Task: estimate the DFT (PBEsol) result for trigonal Cd2 Te3 Zn1 [P3m1, trigonal] ((0001) biaxial strain, ε = +0.5%) (remark: without LO-TO splitting).
Answer: maximum zone-center phonon frequency (no LO-TO splitting) 179 cm⁻¹

In the lab, CdGeAs2 (I-42d) shows a highest zone-centre phonon of 274 cm⁻¹ (at room temperature, by Raman scattering, on a slice of an ingot).
Q: What does PET-OMAD-S (machine-learned potential) give for chalcopyrite CdGeAs2 [I-42d] (+3.6% shear strain between [001] and [110]) (remark: without LO-TO splitting)?
A: The maximum zone-center phonon frequency (no LO-TO splitting) is 261 cm⁻¹.

Q: What does DFT (LDA) give for orthorhombic Pt2 Rh1 Zn1 [Cmmm, orthorhombic] (remark: without LO-TO splitting)?
A: The maximum zone-center phonon frequency (no LO-TO splitting) is 240 cm⁻¹.

Task: estimate the hybrid DFT (HSE06) result for tetragonal Al1 Cd1 Mg1 Pt2 [I4̄m2, tetragonal] (remark: without LO-TO splitting).
Answer: maximum zone-center phonon frequency (no LO-TO splitting) 394 cm⁻¹

Task: estimate the DFT (PBEsol) result for Ta2O5 [Pmmn] (-3% biaxial strain in the (001) plane) (remark: without LO-TO splitting).
Answer: maximum zone-center phonon frequency (no LO-TO splitting) 1074 cm⁻¹

Task: estimate the MACE-MPA-0 (machine-learned potential) result for hexagonal WC [P-6m2] (+6.75% shear strain between [0001] and [11-20]) (remark: without LO-TO splitting).
Answer: maximum zone-center phonon frequency (no LO-TO splitting) 648 cm⁻¹

Q: What does hybrid DFT (HSE06) give for tetragonal Co1 Si1 Ti1 [P4/nmm, tetragonal] (10 GPa) (remark: without LO-TO splitting)?
A: The maximum zone-center phonon frequency (no LO-TO splitting) is 470 cm⁻¹.

Q: What does PET-OMAD-S (machine-learned potential) give for tetragonal Si9 Sn1 [I4̄, tetragonal] (remark: without LO-TO splitting)?
A: The maximum zone-center phonon frequency (no LO-TO splitting) is 492 cm⁻¹.